Simulation summary

Ag5FCl4 (space group I4/mmm) (on the lattice of Ag5FBr4) was studied in DFT-PBEsol (remark: doubtful), where its hole eff. mass (directional harmonic avg.) equals 2.274 m0. Within DFT-PBEsol, Ge3Si3N8 (space group Pm) is found to have a hole eff. mass (directional harmonic avg.) of 1.279 m0. Within PBEsol+D3(BJ), Lu4Ag2LiCuS8 (space group Cm) (-1.5% biaxial strain in the (001) plane) is found to have a hole eff. mass (directional harmonic avg.) of 0.483 m0. Within DFT-PBEsol, ZnCd2WN4 (space group Pc) (+1.5% biaxial strain in the (001) plane) is found to have a hole eff. mass (directional harmonic avg.) of 1.230 m0, a strain energy Es of 3.614 meV per atom and a direction-averaged in-plane stress σip (positive for tension) of 2.851 GPa. MgO (space group Fm-3m) (+1.5% uniaxial strain along [111]) was studied in DFT (LDA), where its hole eff. mass (directional harmonic avg.) equals 0.854 m0, its strain energy Es equals 2.095 meV per atom and its applied uniaxial stress (σ > 0 for tension) equals 5.293 GPa. Within rev-vdW-DF2, Ge4SSe2Te (space group Pm) (-2.25% uniaxial strain along [010]) is found to have a hole eff. mass (directional harmonic avg.) of 0.307 m0, a strain energy Es of 2.152 meV per atom and an applied uniaxial stress (σ > 0 for tension) of -1.240 GPa. alpha-tin monoselenide (+1.2% biaxial strain in the (100) plane) was studied in GLLB-SC, where its hole eff. mass (directional harmonic avg.) equals 0.298 m0. Experimentally, unstrained SnSe (orthorhombic Pnma (layered, black-phosphorus-like)) has a hole mass of 0.2 m_e (Shubnikov-de Haas oscillations). Sr2HfTiO6 (space group Pmm2) was studied in SCAN (remark: doubtful), where its hole eff. mass (directional harmonic avg.) equals 1.281 m0. ordered MoS1.5Se0.5 (space group Cm) was studied in PBE+D3(BJ), where its hole eff. mass (directional harmonic avg.) equals 0.740 m0. Within DFT (LDA), Br2Cl3F3 (space group Cm) (+2.25% biaxial strain in the (001) plane) (remark: doubtful: it relaxed to a cell whose proportions differ from the given one's by over 8%) is found to have a hole eff. mass (directional harmonic avg.) of 1.970 m0, a strain energy Es of 1.027 meV per atom and a direction-averaged in-plane stress σip (positive for tension) of 0.321 GPa. Within GFN1-xTB (tight binding), TiSi4C5 (space group R3m) is found to have a hole eff. mass (directional harmonic avg.) of 1.172 m0, a GH of 98.98 GPa, a polycrystalline Young's modulus (Hill) of 253.6 GPa, an elastic modulus C11 of 374.5 GPa and an elastic modulus C12 of 127.5 GPa. ordered Sn0.2Si0.8C (space group R3m) (-0.8% uniaxial strain along [0001]) was studied in GFN1-xTB (tight binding), where its hole eff. mass (directional harmonic avg.) equals 1.184 m0, its strain energy Es equals 0.943 meV per atom and its applied uniaxial stress (σ > 0 for tension) equals -3.240 GPa. Within DFT-PBEsol, ordered Hf0.25Ti0.75O2 (space group Cm) (+2% biaxial strain in the (100) plane) is found to have a hole eff. mass (directional harmonic avg.) of 1.327 m0, a strain energy Es of 6.395 meV per atom and a direction-averaged in-plane stress σip (positive for tension) of 4.152 GPa. ordered Hf0.5Zr0.5Cl4 (space group P2) was studied in DFT-r2SCAN (remark: doubtful), where its hole eff. mass (directional harmonic avg.) equals 1.984 m0. Ag2CdHgAs2S6 (space group P1) was studied in DFT-PBEsol (remark: doubtful), where its hole eff. mass (directional harmonic avg.) equals 0.871 m0. An atomically thin sheet of bismuth telluride was studied in DFT-PBE, where its hole eff. mass (directional harmonic avg.) equals 0.564 m0.